DFT results

compound	symmetry	case	theory	remark	result	experimental value
hcp indium metal	-	-	DFT (PBEsol)	doubtful	e-ph coupling constant 1.144	In (I4/mmm): electron–phonon coupling constant = 0.805 (inversion of superconducting tunnelling spectra)
V6Nb	#148	-	DFT (r2SCAN)	-	lowest zone-center optical phonon frequency (negative if imaginary) 118.0 cm^-1	-
LiZnAs	F-43m	on the lattice of LiZnP	DFT (PBEsol)	-	average nearest-neighbor distance ⟨dNN⟩ 2.451 Å; mean As-site bond distance (CN = 8) 2.451 Å	-
Ba2TcH7	Cm	-	DFT (r2SCAN)	-	bulk elastic modulus 38 GPa	-
WNb3Si3Ge	Pm	-	DFT-LDA	-	near-Fermi-level density of states (DOS, window half-width ≈ 0.2 eV) 0.489 states/eV per atom	-
ScSbO4	#65	+1.6% uniaxial deformation along [010]	WC	-	calculated E_gap 1.4 eV	-
Ba3MgCd2O6	C2	-	DFT (PBEsol)	-	bulk elastic modulus 74 GPa	-
Ir2Co5NiGe4	#42	-	DFT (r2SCAN)	doubtful	atomic volume 13 Å^3/atom	-
Ba2Au3Ga	#25	-	DFT-LDA	-	formation enthalpy -0.7 eV atom⁻¹	-
InAl3PAs3	Pmm2	at 2 GPa	DFT (r2SCAN)	without LO-TO splitting	highest phonon wavenumber at q = 0 (without LO–TO splitting) 431 cm^-1	-
Sc3In	#194	keeping the Ti3In lattice	hybrid DFT (HSE06)	without LO-TO splitting	highest phonon wavenumber at q = 0 (without LO–TO splitting) 336 cm^-1	-
Au2Si	#36	-	r2SCAN+rVV10	-	calculated E_gap 0.0 eV	-
TaNi2Ga	#225	-	N12	-	lowest zone-center optical phonon frequency (negative if imaginary) 152.5 cm^-1	-
SrMg2Au	#63	-	vdW-DF3-opt2	-	near-Fermi-level density of states (DOS, window half-width ≈ 0.2 eV) 0.595 states/eV per atom	-
two-layer pseudowollastonite (CaSiO3)	C2/c	-1.2% uniaxial strain along [001]	DFT (PBEsol)	-	static εr 10	unstrained CaSiO3 (α, C2/c): static permittivity = 6.82 (ceramic, microwave frequency)
TlGeSbCl6	#149	keeping the TlGeSbBr6 lattice	DD-r2SCANH	-	calculated E_gap 4.5 eV	-
Cu3AsS4	P-43m	-1% uniaxial strain along [110]	HISS	-	atomic volume 18 Å^3/atom	unstrained Cu3AsS4 (Pmn21): volume = 18.27 Å³/atom (diffraction)
PdGeS4	#10	-	r2SCAN+rVV10	without LO-TO splitting	highest phonon wavenumber at q = 0 (without LO–TO splitting) 362 cm^-1	-
La3Te2S	C2/m	-	DFT (PBEsol)	-	calculated E_gap 0.0 eV	-
In2Al5As7	R3m	-	DFT (PBEsol)	-	lowest zone-center optical phonon frequency (negative if imaginary) 29.83 cm^-1	-
ZrHf2W	#123	-	DFT (r2SCAN)	-	near-Fermi-level density of states (DOS, window half-width ≈ 0.2 eV) 1.403 states/eV per atom; avg. Fermi velocity vF 3.676 10⁵ m/s; isotropically averaged Drude plasma energy 5.555 eV; intraband plasma energy for polarisation parallel to the basal plane 6.160 eV; Drude plasma energy ħω_p along the c axis 4.084 eV; direction-averaged ρλ 6.754 10⁻¹⁶ Ω m²	-
half-Heusler MgPtSb	-	(110) biaxial strain, ε = +1%	DFT (r2SCAN)	without LO-TO splitting	highest phonon wavenumber at q = 0 (without LO–TO splitting) 238 cm^-1	-
ZrNbSn	I4/mmm	+2% biaxial strain in the (110) plane	WC	-	calculated E_gap 0.0 eV	-
Si2CN4	#41	+2.4% uniaxial deformation along [100], cell otherwise fixed	hybrid DFT (HSE06)	without LO-TO splitting	highest phonon wavenumber at q = 0 (without LO–TO splitting) 2333 cm^-1	-